HSE06 predicts that CuBeGaSe3 [#8] has a κ_L along a at room temperature (HSE06, BTE) of 9.29 W m-1 K-1, a bb component of the lattice thermal conductivity tensor at room temperature (BTE with HSE06 force constants) of 10.94 W m-1 K-1, a component of the lattice thermal conductivity tensor along c at room temperature (DFT-HSE06, BTE) of 8.58 W m-1 K-1, a HSE06 BTE mean free path Λ_50 at 50% thermal conductivity accumulation at room temperature of 147.6 nm, an average lattice thermal conductivity without isotope scattering at room temperature from the Boltzmann transport equation using HSE06 of 9.82 W m-1 K-1 and a 4-phonon scattering normalised by total scattering for heat-transporting modes at room temperature (phonon Boltzmann equation, HSE06 hybrid DFT) of 11.2 %. HSE06 predicts that ScGaO3 [P63cm] has a κ_L along a at room temperature (HSE06, BTE) of 11.75 W m-1 K-1, a bb component of the lattice thermal conductivity tensor at room temperature (BTE with HSE06 force constants) of 11.75 W m-1 K-1, a component of the lattice thermal conductivity tensor along c at room temperature (DFT-HSE06, BTE) of 12.09 W m-1 K-1, a HSE06 BTE mean free path Λ_50 at 50% thermal conductivity accumulation at room temperature of 52.9 nm, an average lattice thermal conductivity without isotope scattering at room temperature from the Boltzmann transport equation using HSE06 of 12.08 W m-1 K-1 and a 4-phonon scattering normalised by total scattering for heat-transporting modes at room temperature (phonon Boltzmann equation, HSE06 hybrid DFT) of 3.8 %. HSE06 gives LaPr3Al4O12 [#155] a κ_L along a at room temperature (HSE06, BTE) of 6.29 W m-1 K-1, a bb component of the lattice thermal conductivity tensor at room temperature (BTE with HSE06 force constants) of 6.29 W m-1 K-1, a component of the lattice thermal conductivity tensor along c at room temperature (DFT-HSE06, BTE) of 8.82 W m-1 K-1, a HSE06 BTE mean free path Λ_50 at 50% thermal conductivity accumulation at room temperature of 3.6 nm, an average lattice thermal conductivity without isotope scattering at room temperature from the Boltzmann transport equation using HSE06 of 7.14 W m-1 K-1 and a 4-phonon scattering normalised by total scattering for heat-transporting modes at room temperature (phonon Boltzmann equation, HSE06 hybrid DFT) of 10.2 %. HSE06 predicts that Zn2NI [#62] has a κ_L along a at room temperature (HSE06, BTE) of 1.56 W m-1 K-1, a bb component of the lattice thermal conductivity tensor at room temperature (BTE with HSE06 force constants) of 1.93 W m-1 K-1, a component of the lattice thermal conductivity tensor along c at room temperature (DFT-HSE06, BTE) of 1.43 W m-1 K-1, a HSE06 BTE mean free path Λ_50 at 50% thermal conductivity accumulation at room temperature of 6.5 nm, an average lattice thermal conductivity without isotope scattering at room temperature from the Boltzmann transport equation using HSE06 of 1.78 W m-1 K-1 and a 4-phonon scattering normalised by total scattering for heat-transporting modes at room temperature (phonon Boltzmann equation, HSE06 hybrid DFT) of 32.4 %. HSE06 predicts that Ga2Si2O7 [P21/c] has a κ_L along a at room temperature (HSE06, BTE) of 10.33 W m-1 K-1, a bb component of the lattice thermal conductivity tensor at room temperature (BTE with HSE06 force constants) of 10.67 W m-1 K-1, a component of the lattice thermal conductivity tensor along c at room temperature (DFT-HSE06, BTE) of 8.88 W m-1 K-1, a HSE06 BTE mean free path Λ_50 at 50% thermal conductivity accumulation at room temperature of 80.4 nm, an average lattice thermal conductivity without isotope scattering at room temperature from the Boltzmann transport equation using HSE06 of 10.15 W m-1 K-1 and a 4-phonon scattering normalised by total scattering for heat-transporting modes at room temperature (phonon Boltzmann equation, HSE06 hybrid DFT) of 5.8 %. HSE06 gives AgCuZnSnSe4 [I-4] a κ_L along a at room temperature (HSE06, BTE) of 2.46 W m-1 K-1, a bb component of the lattice thermal conductivity tensor at room temperature (BTE with HSE06 force constants) of 2.46 W m-1 K-1, a component of the lattice thermal conductivity tensor along c at room temperature (DFT-HSE06, BTE) of 2.39 W m-1 K-1, a HSE06 BTE mean free path Λ_50 at 50% thermal conductivity accumulation at room temperature of 131.3 nm, an average lattice thermal conductivity without isotope scattering at room temperature from the Boltzmann transport equation using HSE06 of 2.45 W m-1 K-1 and a 4-phonon scattering normalised by total scattering for heat-transporting modes at room temperature (phonon Boltzmann equation, HSE06 hybrid DFT) of 20.3 %. HSE06 predicts that MgCN2 [#166] has a κ_L along a at room temperature (HSE06, BTE) of 19.77 W m-1 K-1, a bb component of the lattice thermal conductivity tensor at room temperature (BTE with HSE06 force constants) of 19.77 W m-1 K-1, a component of the lattice thermal conductivity tensor along c at room temperature (DFT-HSE06, BTE) of 26.23 W m-1 K-1, a HSE06 BTE mean free path Λ_50 at 50% thermal conductivity accumulation at room temperature of 19.4 nm, an average lattice thermal conductivity without isotope scattering at room temperature from the Boltzmann transport equation using HSE06 of 22.56 W m-1 K-1 and a 4-phonon scattering normalised by total scattering for heat-transporting modes at room temperature (phonon Boltzmann equation, HSE06 hybrid DFT) of 27.1 %. HSE06 gives AlVO3 [#148] (remark: without scattering by spins) a κ_L along a at room temperature (HSE06, BTE) of 21.02 W m-1 K-1, a bb component of the lattice thermal conductivity tensor at room temperature (BTE with HSE06 force constants) of 21.02 W m-1 K-1, a component of the lattice thermal conductivity tensor along c at room temperature (DFT-HSE06, BTE) of 22.76 W m-1 K-1, an average lattice thermal conductivity without isotope scattering at room temperature from the Boltzmann transport equation using HSE06 of 21.62 W m-1 K-1 and a lattice thermal conductivity (LTC) along the highest-LTC direction, HSE06-BTE, 300 K of 22.76 W m-1 K-1. HSE06 predicts that CuZnGaSe3 [Cm] has a κ_L along a at room temperature (HSE06, BTE) of 6.69 W m-1 K-1, a bb component of the lattice thermal conductivity tensor at room temperature (BTE with HSE06 force constants) of 7.56 W m-1 K-1, a component of the lattice thermal conductivity tensor along c at room temperature (DFT-HSE06, BTE) of 6.19 W m-1 K-1, a HSE06 BTE mean free path Λ_50 at 50% thermal conductivity accumulation at room temperature of 119.1 nm, an average lattice thermal conductivity without isotope scattering at room temperature from the Boltzmann transport equation using HSE06 of 6.98 W m-1 K-1 and a 4-phonon scattering normalised by total scattering for heat-transporting modes at room temperature (phonon Boltzmann equation, HSE06 hybrid DFT) of 13.0 %. HSE06 predicts that Ca2VN3 [#15] has a κ_L along a at room temperature (HSE06, BTE) of 3.33 W m-1 K-1, a bb component of the lattice thermal conductivity tensor at room temperature (BTE with HSE06 force constants) of 2.99 W m-1 K-1, a component of the lattice thermal conductivity tensor along c at room temperature (DFT-HSE06, BTE) of 3.13 W m-1 K-1, a HSE06 BTE mean free path Λ_50 at 50% thermal conductivity accumulation at room temperature of 11.6 nm, an average lattice thermal conductivity without isotope scattering at room temperature from the Boltzmann transport equation using HSE06 of 3.16 W m-1 K-1 and a 4-phonon scattering normalised by total scattering for heat-transporting modes at room temperature (phonon Boltzmann equation, HSE06 hybrid DFT) of 8.7 %. HSE06 predicts that HgInPSe [#160] has a κ_L along a at room temperature (HSE06, BTE) of 3.42 W m-1 K-1, a bb component of the lattice thermal conductivity tensor at room temperature (BTE with HSE06 force constants) of 3.42 W m-1 K-1, a component of the lattice thermal conductivity tensor along c at room temperature (DFT-HSE06, BTE) of 2.04 W m-1 K-1, a HSE06 BTE mean free path Λ_50 at 50% thermal conductivity accumulation at room temperature of 21.3 nm, an average lattice thermal conductivity without isotope scattering at room temperature from the Boltzmann transport equation using HSE06 of 2.97 W m-1 K-1 and a 4-phonon scattering normalised by total scattering for heat-transporting modes at room temperature (phonon Boltzmann equation, HSE06 hybrid DFT) of 29.3 %. HSE06 gives ZnH3CPO4 [#148] a κ_L along a at room temperature (HSE06, BTE) of 1.80 W m-1 K-1, a bb component of the lattice thermal conductivity tensor at room temperature (BTE with HSE06 force constants) of 1.80 W m-1 K-1, a component of the lattice thermal conductivity tensor along c at room temperature (DFT-HSE06, BTE) of 2.35 W m-1 K-1, a HSE06 BTE mean free path Λ_50 at 50% thermal conductivity accumulation at room temperature of 24.9 nm, an average lattice thermal conductivity without isotope scattering at room temperature from the Boltzmann transport equation using HSE06 of 1.98 W m-1 K-1 and a 4-phonon scattering normalised by total scattering for heat-transporting modes at room temperature (phonon Boltzmann equation, HSE06 hybrid DFT) of 20.1 %. HSE06 gives KTbTe4 [P4/nbm] a κ_L along a at room temperature (HSE06, BTE) of 1.65 W m-1 K-1, a bb component of the lattice thermal conductivity tensor at room temperature (BTE with HSE06 force constants) of 1.65 W m-1 K-1, a component of the lattice thermal conductivity tensor along c at room temperature (DFT-HSE06, BTE) of 0.39 W m-1 K-1, a HSE06 BTE mean free path Λ_50 at 50% thermal conductivity accumulation at room temperature of 17.3 nm, an average lattice thermal conductivity without isotope scattering at room temperature from the Boltzmann transport equation using HSE06 of 1.24 W m-1 K-1 and a 4-phonon scattering normalised by total scattering for heat-transporting modes at room temperature (phonon Boltzmann equation, HSE06 hybrid DFT) of 7.5 %. HSE06 predicts that Na2ZnO2 [#14] has a κ_L along a at room temperature (HSE06, BTE) of 2.64 W m-1 K-1, a bb component of the lattice thermal conductivity tensor at room temperature (BTE with HSE06 force constants) of 3.26 W m-1 K-1, a component of the lattice thermal conductivity tensor along c at room temperature (DFT-HSE06, BTE) of 2.77 W m-1 K-1, a HSE06 BTE mean free path Λ_50 at 50% thermal conductivity accumulation at room temperature of 16.1 nm, an average lattice thermal conductivity without isotope scattering at room temperature from the Boltzmann transport equation using HSE06 of 2.90 W m-1 K-1 and a 4-phonon scattering normalised by total scattering for heat-transporting modes at room temperature (phonon Boltzmann equation, HSE06 hybrid DFT) of 11.8 %. HSE06 predicts that Tm2Te3 [Fddd] has a κ_L along a at room temperature (HSE06, BTE) of 2.04 W m-1 K-1, a bb component of the lattice thermal conductivity tensor at room temperature (BTE with HSE06 force constants) of 2.31 W m-1 K-1, a component of the lattice thermal conductivity tensor along c at room temperature (DFT-HSE06, BTE) of 2.10 W m-1 K-1, a HSE06 BTE mean free path Λ_50 at 50% thermal conductivity accumulation at room temperature of 68.8 nm, an average lattice thermal conductivity without isotope scattering at room temperature from the Boltzmann transport equation using HSE06 of 2.16 W m-1 K-1 and a 4-phonon scattering normalised by total scattering for heat-transporting modes at room temperature (phonon Boltzmann equation, HSE06 hybrid DFT) of 5.4 %. HSE06 predicts that AgCuInGaTe4 [#82] has a κ_L along a at room temperature (HSE06, BTE) of 3.80 W m-1 K-1, a bb component of the lattice thermal conductivity tensor at room temperature (BTE with HSE06 force constants) of 3.80 W m-1 K-1, a component of the lattice thermal conductivity tensor along c at room temperature (DFT-HSE06, BTE) of 3.81 W m-1 K-1, a HSE06 BTE mean free path Λ_50 at 50% thermal conductivity accumulation at room temperature of 146.0 nm, an average lattice thermal conductivity without isotope scattering at room temperature from the Boltzmann transport equation using HSE06 of 3.82 W m-1 K-1 and a 4-phonon scattering normalised by total scattering for heat-transporting modes at room temperature (phonon Boltzmann equation, HSE06 hybrid DFT) of 18.2 %. Experiment gives Ca4YO(BO3)3 (Cm) a thermal conductivity of 3.01 W/(m K) (single crystal, along Z, 293 K, along dielectric axis Z) and a thermal conductivity of 2.6 W/(m K) (single crystal, along X, 293 K, along dielectric axis X). HSE06 predicts that Ca4YO(BO3)3 [#8] has a κ_L along a at room temperature (HSE06, BTE) of 1.66 W m-1 K-1, a bb component of the lattice thermal conductivity tensor at room temperature (BTE with HSE06 force constants) of 1.61 W m-1 K-1, a component of the lattice thermal conductivity tensor along c at room temperature (DFT-HSE06, BTE) of 2.13 W m-1 K-1, a HSE06 BTE mean free path Λ_50 at 50% thermal conductivity accumulation at room temperature of 4.3 nm, an average lattice thermal conductivity without isotope scattering at room temperature from the Boltzmann transport equation using HSE06 of 1.84 W m-1 K-1 and a 4-phonon scattering normalised by total scattering for heat-transporting modes at room temperature (phonon Boltzmann equation, HSE06 hybrid DFT) of 28.1 %. HSE06 gives Ni2GeO4 [Pnma] (remark: without scattering by spins) a κ_L along a at room temperature (HSE06, BTE) of 7.09 W m-1 K-1, a bb component of the lattice thermal conductivity tensor at room temperature (BTE with HSE06 force constants) of 10.04 W m-1 K-1, a component of the lattice thermal conductivity tensor along c at room temperature (DFT-HSE06, BTE) of 12.37 W m-1 K-1, an average lattice thermal conductivity without isotope scattering at room temperature from the Boltzmann transport equation using HSE06 of 10.06 W m-1 K-1 and a lattice thermal conductivity (LTC) along the highest-LTC direction, HSE06-BTE, 300 K of 12.37 W m-1 K-1. HSE06 gives NaLa5Te8 [#82] a κ_L along a at room temperature (HSE06, BTE) of 0.94 W m-1 K-1, a bb component of the lattice thermal conductivity tensor at room temperature (BTE with HSE06 force constants) of 0.94 W m-1 K-1, a component of the lattice thermal conductivity tensor along c at room temperature (DFT-HSE06, BTE) of 1.01 W m-1 K-1, a HSE06 BTE mean free path Λ_50 at 50% thermal conductivity accumulation at room temperature of 13.9 nm, an average lattice thermal conductivity without isotope scattering at room temperature from the Boltzmann transport equation using HSE06 of 0.96 W m-1 K-1 and a 4-phonon scattering normalised by total scattering for heat-transporting modes at room temperature (phonon Boltzmann equation, HSE06 hybrid DFT) of 11.0 %. HSE06 gives Zn2SiO4 phase III a κ_L along a at room temperature (HSE06, BTE) of 11.09 W m-1 K-1, a bb component of the lattice thermal conductivity tensor at room temperature (BTE with HSE06 force constants) of 15.36 W m-1 K-1, a component of the lattice thermal conductivity tensor along c at room temperature (DFT-HSE06, BTE) of 14.53 W m-1 K-1, a HSE06 BTE mean free path Λ_50 at 50% thermal conductivity accumulation at room temperature of 150.8 nm, an average lattice thermal conductivity without isotope scattering at room temperature from the Boltzmann transport equation using HSE06 of 14.11 W m-1 K-1 and a 4-phonon scattering normalised by total scattering for heat-transporting modes at room temperature (phonon Boltzmann equation, HSE06 hybrid DFT) of 9.3 %. HSE06 gives Mg2ZnO3 [#164] a κ_L along a at room temperature (HSE06, BTE) of 13.74 W m-1 K-1, a bb component of the lattice thermal conductivity tensor at room temperature (BTE with HSE06 force constants) of 13.74 W m-1 K-1, a component of the lattice thermal conductivity tensor along c at room temperature (DFT-HSE06, BTE) of 8.75 W m-1 K-1, a HSE06 BTE mean free path Λ_50 at 50% thermal conductivity accumulation at room temperature of 12.9 nm, an average lattice thermal conductivity without isotope scattering at room temperature from the Boltzmann transport equation using HSE06 of 12.52 W m-1 K-1 and a 4-phonon scattering normalised by total scattering for heat-transporting modes at room temperature (phonon Boltzmann equation, HSE06 hybrid DFT) of 9.0 %. HSE06 gives BeZnSn2As4 [#121] a κ_L along a at room temperature (HSE06, BTE) of 22.42 W m-1 K-1, a bb component of the lattice thermal conductivity tensor at room temperature (BTE with HSE06 force constants) of 22.42 W m-1 K-1, a component of the lattice thermal conductivity tensor along c at room temperature (DFT-HSE06, BTE) of 18.18 W m-1 K-1, a HSE06 BTE mean free path Λ_50 at 50% thermal conductivity accumulation at room temperature of 212.2 nm, an average lattice thermal conductivity without isotope scattering at room temperature from the Boltzmann transport equation using HSE06 of 22.15 W m-1 K-1 and a 4-phonon scattering normalised by total scattering for heat-transporting modes at room temperature (phonon Boltzmann equation, HSE06 hybrid DFT) of 10.0 %. HSE06 gives CdGa10O16 [#160] a κ_L along a at room temperature (HSE06, BTE) of 6.18 W m-1 K-1, a bb component of the lattice thermal conductivity tensor at room temperature (BTE with HSE06 force constants) of 6.18 W m-1 K-1, a component of the lattice thermal conductivity tensor along c at room temperature (DFT-HSE06, BTE) of 8.17 W m-1 K-1, a HSE06 BTE mean free path Λ_50 at 50% thermal conductivity accumulation at room temperature of 65.9 nm, an average lattice thermal conductivity without isotope scattering at room temperature from the Boltzmann transport equation using HSE06 of 6.89 W m-1 K-1 and a 4-phonon scattering normalised by total scattering for heat-transporting modes at room temperature (phonon Boltzmann equation, HSE06 hybrid DFT) of 6.0 %. HSE06 gives LuInO3 [R-3] a κ_L along a at room temperature (HSE06, BTE) of 11.08 W m-1 K-1, a bb component of the lattice thermal conductivity tensor at room temperature (BTE with HSE06 force constants) of 11.08 W m-1 K-1, a component of the lattice thermal conductivity tensor along c at room temperature (DFT-HSE06, BTE) of 11.01 W m-1 K-1, a HSE06 BTE mean free path Λ_50 at 50% thermal conductivity accumulation at room temperature of 146.7 nm, an average lattice thermal conductivity without isotope scattering at room temperature from the Boltzmann transport equation using HSE06 of 11.06 W m-1 K-1 and a 4-phonon scattering normalised by total scattering for heat-transporting modes at room temperature (phonon Boltzmann equation, HSE06 hybrid DFT) of 4.0 %. HSE06 gives In2SnS [I-42d] a κ_L along a at room temperature (HSE06, BTE) of 3.98 W m-1 K-1, a bb component of the lattice thermal conductivity tensor at room temperature (BTE with HSE06 force constants) of 3.98 W m-1 K-1, a component of the lattice thermal conductivity tensor along c at room temperature (DFT-HSE06, BTE) of 3.51 W m-1 K-1, a HSE06 BTE mean free path Λ_50 at 50% thermal conductivity accumulation at room temperature of 76.2 nm, an average lattice thermal conductivity without isotope scattering at room temperature from the Boltzmann transport equation using HSE06 of 3.85 W m-1 K-1 and a 4-phonon scattering normalised by total scattering for heat-transporting modes at room temperature (phonon Boltzmann equation, HSE06 hybrid DFT) of 17.0 %. HSE06 predicts that Cu2CdSiTeSe3 [#8] has a κ_L along a at room temperature (HSE06, BTE) of 3.19 W m-1 K-1, a bb component of the lattice thermal conductivity tensor at room temperature (BTE with HSE06 force constants) of 3.19 W m-1 K-1, a component of the lattice thermal conductivity tensor along c at room temperature (DFT-HSE06, BTE) of 2.89 W m-1 K-1, a HSE06 BTE mean free path Λ_50 at 50% thermal conductivity accumulation at room temperature of 127.3 nm, an average lattice thermal conductivity without isotope scattering at room temperature from the Boltzmann transport equation using HSE06 of 3.13 W m-1 K-1 and a 4-phonon scattering normalised by total scattering for heat-transporting modes at room temperature (phonon Boltzmann equation, HSE06 hybrid DFT) of 15.5 %. HSE06 gives Li2SiO3 [#36] a κ_L along a at room temperature (HSE06, BTE) of 9.68 W m-1 K-1, a bb component of the lattice thermal conductivity tensor at room temperature (BTE with HSE06 force constants) of 10.92 W m-1 K-1, a component of the lattice thermal conductivity tensor along c at room temperature (DFT-HSE06, BTE) of 14.15 W m-1 K-1, a HSE06 BTE mean free path Λ_50 at 50% thermal conductivity accumulation at room temperature of 40.1 nm, an average lattice thermal conductivity without isotope scattering at room temperature from the Boltzmann transport equation using HSE06 of 11.73 W m-1 K-1 and a 4-phonon scattering normalised by total scattering for heat-transporting modes at room temperature (phonon Boltzmann equation, HSE06 hybrid DFT) of 7.3 %. HSE06 predicts that LaLuO3 [#62] has a κ_L along a at room temperature (HSE06, BTE) of 2.43 W m-1 K-1, a bb component of the lattice thermal conductivity tensor at room temperature (BTE with HSE06 force constants) of 2.32 W m-1 K-1, a component of the lattice thermal conductivity tensor along c at room temperature (DFT-HSE06, BTE) of 2.25 W m-1 K-1, a HSE06 BTE mean free path Λ_50 at 50% thermal conductivity accumulation at room temperature of 28.3 nm, an average lattice thermal conductivity without isotope scattering at room temperature from the Boltzmann transport equation using HSE06 of 2.34 W m-1 K-1 and a 4-phonon scattering normalised by total scattering for heat-transporting modes at room temperature (phonon Boltzmann equation, HSE06 hybrid DFT) of 22.0 %. HSE06 predicts that wurtzite-derived Zn2SbN3 has a κ_L along a at room temperature (HSE06, BTE) of 29.65 W m-1 K-1, a bb component of the lattice thermal conductivity tensor at room temperature (BTE with HSE06 force constants) of 34.40 W m-1 K-1, a component of the lattice thermal conductivity tensor along c at room temperature (DFT-HSE06, BTE) of 41.54 W m-1 K-1, a HSE06 BTE mean free path Λ_50 at 50% thermal conductivity accumulation at room temperature of 227.5 nm, an average lattice thermal conductivity without isotope scattering at room temperature from the Boltzmann transport equation using HSE06 of 37.21 W m-1 K-1 and a 4-phonon scattering normalised by total scattering for heat-transporting modes at room temperature (phonon Boltzmann equation, HSE06 hybrid DFT) of 5.7 %. HSE06 gives MgS [#216] a κ_L along a at room temperature (HSE06, BTE) of 42.40 W m-1 K-1, a bb component of the lattice thermal conductivity tensor at room temperature (BTE with HSE06 force constants) of 42.40 W m-1 K-1, a component of the lattice thermal conductivity tensor along c at room temperature (DFT-HSE06, BTE) of 42.40 W m-1 K-1, a HSE06 BTE mean free path Λ_50 at 50% thermal conductivity accumulation at room temperature of 65.7 nm, an average lattice thermal conductivity without isotope scattering at room temperature from the Boltzmann transport equation using HSE06 of 44.97 W m-1 K-1 and a 4-phonon scattering normalised by total scattering for heat-transporting modes at room temperature (phonon Boltzmann equation, HSE06 hybrid DFT) of 11.7 %. HSE06 predicts that MgZn2BeO4 [#121] has a κ_L along a at room temperature (HSE06, BTE) of 31.28 W m-1 K-1, a bb component of the lattice thermal conductivity tensor at room temperature (BTE with HSE06 force constants) of 31.28 W m-1 K-1, a component of the lattice thermal conductivity tensor along c at room temperature (DFT-HSE06, BTE) of 26.70 W m-1 K-1, a HSE06 BTE mean free path Λ_50 at 50% thermal conductivity accumulation at room temperature of 80.9 nm, an average lattice thermal conductivity without isotope scattering at room temperature from the Boltzmann transport equation using HSE06 of 32.35 W m-1 K-1 and a 4-phonon scattering normalised by total scattering for heat-transporting modes at room temperature (phonon Boltzmann equation, HSE06 hybrid DFT) of 4.0 %. In the lab, AlTaO4 (C2/m) shows a thermal conductivity of 3.9 W/(m K) (polycrystal, 94.5% dense, 298 K, laser flash with DSC heat capacity). HSE06 gives alumotantite (AlTaO4) a κ_L along a at room temperature (HSE06, BTE) of 13.85 W m-1 K-1, a bb component of the lattice thermal conductivity tensor at room temperature (BTE with HSE06 force constants) of 6.97 W m-1 K-1, a component of the lattice thermal conductivity tensor along c at room temperature (DFT-HSE06, BTE) of 12.47 W m-1 K-1, a HSE06 BTE mean free path Λ_50 at 50% thermal conductivity accumulation at room temperature of 45.2 nm, an average lattice thermal conductivity without isotope scattering at room temperature from the Boltzmann transport equation using HSE06 of 11.13 W m-1 K-1 and a 4-phonon scattering normalised by total scattering for heat-transporting modes at room temperature (phonon Boltzmann equation, HSE06 hybrid DFT) of 4.6 %.